How well do first-principles methods describe NaC10NF14 (P-1)?

Volume
- calculated, r²SCAN: 12.05 Å³/atom
- calculated, r²SCAN+rVV10: 11.2 Å³/atom
- measured: 11.76 Å³/atom (100 K, diffraction)